| Compound | Symmetry | Case | Method | Result | measured |
|---|---|---|---|---|---|
| BaPbAl4O2(BO3)4 | P-1 | (001) surface | r²SCAN | ionization energy (IE) calculated with a semilocal XC functional 5.61 eV; electron affinity χ from a semilocal functional 1.10 eV | - |
| ZnMnTeO6 | P-31c | - | r2SCAN+U | atomic volume 10.7 A^3/atom | - |
| In2Ti3N4 | P-3m1 | - | LDA | modulus of rigidity (G) 78 GPa; modulus of elasticity 200 GPa | - |
| CuPSe2 | P21/c | - | r2SCAN+rVV10 | net magnetization 0.00 μ_B/atom | - |
| CdZnTe2 | R3m | interstitial H | r2SCAN, against HSE06's band edges | donor CTL below the CB minimum 0.65 eV; acceptor ionisation energy (EA − EV) 0.98 eV; deepest defect energy level (above the VBM or below the CBM, whichever is closer) 0.65 eV; formation energy of interstitial H⁺ with the Fermi level at the valence band maximum 1.08 eV | - |
| Co2B (dicobalt boride) | P6222 | - | r²SCAN | ΔEf -0.18 eV/atom | - |
| Mg13In4Al12 (110) surface | I-43m | - | r²SCAN | workfunction 3.84 eV | - |
| NaSc3Hf2N6 | P-3m1 | - | r²SCAN | calculated band-gap energy 1.08 eV | - |
| BaCePd2 | Pmmn | - | r²SCAN | ΔEf -0.66 eV/atom | - |
| VF5 | P-4 | - | r2SCAN+rVV10 | ΔEf -2.92 eV/atom | VF5 (orthorhombic, Pnma): formation enthalpy = -1481 kJ/mol |
| Cs3Ti8O8N4 | P-3m1 | - | r²SCAN | net magnetization 0.00 μ_B/atom | - |
| CdZn2Be2S5 | P21 | - | HSE | calculated band-gap energy 3.98 eV | - |
| Ta3B2 (111) surface | P4/mbm | - | r²SCAN | workfunction 4.57 eV | - |
| Li2Pd3Be2 | I4/mmm | - | r²SCAN | modulus of rigidity (G) 46 GPa; modulus of elasticity 112 GPa | - |
| Si20S39 | P1 | - | r2SCAN+rVV10 | electron self-trapping energy 0.32 eV; self-trapped electron level depth 1.36 eV | - |
| NaGdSi2N4 | I-4 | - | r²SCAN | modulus of rigidity (G) 83 GPa; modulus of elasticity 210 GPa | - |
| La3Pd3Bi4 | I-43d | - | r2SCAN+rVV10 | bulk modulus 76 GPa | - |
| NiPdP4 | P21/c | - | r2SCAN+rVV10 | volumetric mass density 5.51 g/cm3; formation energy with respect to competing phases 44 meV per atom; cohesion energy 4.35 eV/atom; density of states at the Fermi level 0.05 per eV per atom | - |
| Lu8O11 | P1 | - | r²SCAN | bulk modulus 148 GPa | - |
| Li2Ag8Pb5Mg5S20 (10-2) surface | C2 | - | r2SCAN+rVV10 | specific surface energy 0.50 J/m² | - |
| YZrCu2 (013) surface | Amm2 | - | GGA-PBEsol | specific surface energy 1.40 J/m² | - |
| NdNiO3 | Pnma | - | r2SCAN+U | atomic volume 11.2 A^3/atom | volume = 11.04 Å³/atom (diffraction) |
| CrTiN2 (100) surface | I41/amd | - | r²SCAN | workfunction 3.26 eV | - |
| W6GeSi | Pmma | - | r²SCAN | bulk modulus 277 GPa | - |